DFT results

Calculations on pyrite-type PtSb2 (space group Pa-3) with vdW-DF2 (remark: without LO-TO splitting) yield a highest phonon wavenumber at q = 0 (without LO–TO splitting) of 169 1/cm. In experiments on it, the highest zone-centre phonon is 202 cm⁻¹ (single crystal, 295 K, far-infrared reflectivity).
With PBEsol, we obtain for tetragonal HfO2 (-0.5% (001) biaxial strain) (remark: without LO-TO splitting) a highest phonon wavenumber at q = 0 (without LO–TO splitting) of 685 1/cm. Measurements on unstrained HfO2 (P21/c) find a highest zone-centre phonon of 773 cm⁻¹ (Raman scattering).
With PBEsol, we obtain for CaF2-type CoSi2 (-3% (001) biaxial strain) (remark: without LO-TO splitting) a highest phonon wavenumber at q = 0 (without LO–TO splitting) of 380 1/cm.
Calculations on Cs3NbO8 (space group I-42m) with r²SCAN (remark: without LO-TO splitting) yield a highest phonon wavenumber at q = 0 (without LO–TO splitting) of 908 1/cm. Experimentally, Cs3NbO8 (I-42m) has a highest zone-centre phonon of 835 cm⁻¹ (powder, room-temperature Raman).
With SevenNet-0 (machine-learned potential), we obtain for InLi3O2 (space group R-3m) (remark: doubtful: it relaxed to a cell whose proportions differ from the given one's by over 8%; without LO-TO splitting) a highest phonon wavenumber at q = 0 (without LO–TO splitting) of 671 1/cm.
With PET-OMat-S (machine-learned potential), we obtain for vacancy-ordered double perovskite Cs2SnI6 (remark: without LO-TO splitting) a highest phonon wavenumber at q = 0 (without LO–TO splitting) of 147 1/cm.
With PBE, we obtain for Pb5STe4 (space group I4/mmm) (remark: without LO-TO splitting) a highest phonon wavenumber at q = 0 (without LO–TO splitting) of 175 1/cm.
Calculations on AgCuS (space group Cmcm) (+3% biaxial strain in the (001) plane) with PET-OMat-S (machine-learned potential) (remark: without LO-TO splitting) yield a highest phonon wavenumber at q = 0 (without LO–TO splitting) of 307 1/cm.
Calculations on NaCl-type InP with PBEsol+D3 (remark: without LO-TO splitting) yield a highest phonon wavenumber at q = 0 (without LO–TO splitting) of 184 1/cm. Experimentally, InP (zinc blende, F-43m) has a highest zone-centre phonon of 302 cm⁻¹ (confocal micro-Raman).
Calculations on ordered HgS0.5Se0.5 (space group R3m) (using the Cd2SSe cell parameters) with PBE (remark: without LO-TO splitting) yield a highest phonon wavenumber at q = 0 (without LO–TO splitting) of 236 1/cm.
Calculations on Ge2Si (space group C2/m) (under biaxial strain of +1% in the (001) plane, other dimensions fixed) with PBEsol (remark: without LO-TO splitting) yield a highest phonon wavenumber at q = 0 (without LO–TO splitting) of 448 1/cm.
With GFN1-xTB (tight binding), we obtain for a nanosheet of TiSSe (strained +1% along both in-plane axes) (remark: without LO-TO splitting) a highest phonon wavenumber at q = 0 (without LO–TO splitting) of 301 1/cm.
Calculations on Li4AgInSn2 (space group R-3m) with PET-OMat-S (machine-learned potential) (remark: without LO-TO splitting) yield a highest phonon wavenumber at q = 0 (without LO–TO splitting) of 329 1/cm.
With PBEsol, we obtain for GaSc2InN4 (space group I4/mmm) (remark: without LO-TO splitting) a highest phonon wavenumber at q = 0 (without LO–TO splitting) of 521 1/cm.
Calculations on ordered Mg0.75Cd0.25O (space group Pm-3m) (-1% (110) biaxial strain) with PBEsol (remark: without LO-TO splitting) yield a highest phonon wavenumber at q = 0 (without LO–TO splitting) of 594 1/cm.
Calculations on S (space group P3221) with r²SCAN (remark: doubtful: it relaxed to a cell whose proportions differ from the given one's by over 8%; without LO-TO splitting) yield a highest phonon wavenumber at q = 0 (without LO–TO splitting) of 493 1/cm. Experiment gives S (Fddd) a highest zone-centre phonon of 477 cm⁻¹ (the highest of the modes with A_g symmetry, below 20 K, by vibrational spectroscopy).
Calculations on rhombohedral LaGaO3 with PBE (remark: without LO-TO splitting) yield a highest phonon wavenumber at q = 0 (without LO–TO splitting) of 663 1/cm.
With PET-OMat-S (machine-learned potential), we obtain for Ca2TiCrO6 (space group P4/mmm) (remark: without LO-TO splitting) a highest phonon wavenumber at q = 0 (without LO–TO splitting) of 692 1/cm.
Calculations on AsI3 (space group P63) with LDA (remark: without LO-TO splitting) yield a highest phonon wavenumber at q = 0 (without LO–TO splitting) of 191 1/cm. In experiments on AsI3 (R-3), the highest zone-centre phonon is 216 cm⁻¹ (solid-state vibrational spectra).
With MACE-MPA-0 (machine-learned potential), we obtain for HfZrPtP (space group P21/m) (remark: without LO-TO splitting) a highest phonon wavenumber at q = 0 (without LO–TO splitting) of 282 1/cm.
Calculations on alpha-Ta2C (-2% (0001) biaxial strain) with PBEsol (remark: without LO-TO splitting) yield a highest phonon wavenumber at q = 0 (without LO–TO splitting) of 694 1/cm.
With GFN1-xTB (tight binding), we obtain for CuAgCl2 (space group P-4m2) (at 1 GPa) (remark: doubtful: it relaxed to a cell whose proportions differ from the given one's by over 8%; without LO-TO splitting) a highest phonon wavenumber at q = 0 (without LO–TO splitting) of 247 1/cm.
Calculations on TiNi (space group P4/mmm) with PBEsol (remark: without LO-TO splitting) yield a highest phonon wavenumber at q = 0 (without LO–TO splitting) of 215 1/cm.
With r²SCAN, we obtain for a nanosheet of W4S3O5 (remark: without LO-TO splitting) a highest phonon wavenumber at q = 0 (without LO–TO splitting) of 684 1/cm.
With SevenNet-l3i5 (machine-learned potential), we obtain for Na2Zn2CS (space group P4mm) (remark: without LO-TO splitting) a highest phonon wavenumber at q = 0 (without LO–TO splitting) of 514 1/cm.
Calculations on Cu3PS2Se2 (space group C2) with PBEsol (remark: without LO-TO splitting) yield a highest phonon wavenumber at q = 0 (without LO–TO splitting) of 429 1/cm.
Calculations on HfMoC (space group P31m) with PET-MAD-S 1.6 (machine-learned potential) (remark: without LO-TO splitting) yield a highest phonon wavenumber at q = 0 (without LO–TO splitting) of 604 1/cm.
Calculations on rock-salt ZrN (space group Fm-3m) with SevenNet-l3i5 (machine-learned potential) (remark: without LO-TO splitting) yield a highest phonon wavenumber at q = 0 (without LO–TO splitting) of 452 1/cm.
With PET-OMat-S (machine-learned potential), we obtain for HfWN2 (space group P-6m2) (remark: without LO-TO splitting) a highest phonon wavenumber at q = 0 (without LO–TO splitting) of 590 1/cm.
Calculations on Hf3In2Ga3 (space group P-6m2) with PET-OMat-S (machine-learned potential) (remark: without LO-TO splitting) yield a highest phonon wavenumber at q = 0 (without LO–TO splitting) of 194 1/cm.
With MACE-MPA-0 (machine-learned potential), we obtain for CaZrTa2O8 (space group C2) (remark: without LO-TO splitting) a highest phonon wavenumber at q = 0 (without LO–TO splitting) of 791 1/cm.
With r²SCAN, we obtain for hcp Ge (space group P63/mmc) (remark: without LO-TO splitting) a highest phonon wavenumber at q = 0 (without LO–TO splitting) of 101 1/cm. Experimentally, Ge (P63/mmc) has a highest zone-centre phonon of 299.4 cm⁻¹ (nanostructure, doped, polarised micro-Raman at room temperature).